With r2SCAN, we obtain for Hf7ZrO16 (P1) a switching barrier upper bound of 63.0 meV/atom, a polar well depth upper bound of 23.7 meV/atom, an ideal switching field upper bound of 71.5 MV/cm and a non-polar reference's energy above the crystal of 57.9 meV/atom.
With r2SCAN, we obtain for silver(II) sulphate (P-1) (remark: without LO-TO splitting) a highest zone-center phonon of 1104 cm-1. Experiment gives AgSO4 (beta, monoclinic CuSO4-related, P21/c) a highest zone-centre phonon of 1184 cm⁻¹ (powder, Raman spectroscopy).
With r2SCAN+U, we obtain for MnAsO4 (P21/c) a formation energy of -1.69 eV/atom.
Calculations on holes in Ca3GaAs3 (Pnma) with HSE06 + spin-orbit coupling yield a Seebeck coefficient at 900 K (doping 1e+18 per cm³) of 505 μV/K, a Seebeck coefficient at 900 K (doping 1e+19 per cm³) of 378 μV/K, a Seebeck coefficient at 900 K (doping 1e+20 per cm³) of 201 μV/K and a Seebeck coefficient at 900 K (doping 1e+21 per cm³) of 71 μV/K.
Calculations on NH4ZnBP2O8 (P-1) with r2SCAN yield a strongest Raman line of 3160 cm-1, a strongest Raman line percent of area of 11, a strongest Raman line efficiency of 23 ×10⁻⁹ per cm per sr, a total Raman efficiency of 200 ×10⁻⁹ per cm per sr and a mean electronic permittivity of 2.43.
With r2SCAN+U, we obtain for Ni2HfSnO6 (R3) a rms displacement along one axis at 0 K (Ni) of 0.038 Å, a rms displacement along one axis at 0 K (Hf) of 0.028 Å, a rms displacement along one axis at 0 K (Sn) of 0.029 Å and a rms displacement along one axis at 0 K (O) of 0.052 Å.
With r2SCAN, we obtain for NaSbP2S6 (P2_1) a strongest Raman line of 304 cm-1, a strongest Raman line percent of area of 7, a strongest Raman line efficiency of 810 ×10⁻⁹ per cm per sr, a total Raman efficiency of 11000 ×10⁻⁹ per cm per sr and a mean electronic permittivity of 5.45.
Calculations on tetradymite Bi2Te2S with HSE06 + spin-orbit coupling yield a undoped Seebeck coefficient with scattering by density of states (300 K) of -334 μV/K, a undoped Seebeck coefficient with scattering by density of states (600 K) of -189 μV/K and a undoped Seebeck coefficient with scattering by density of states (900 K) of -137 μV/K.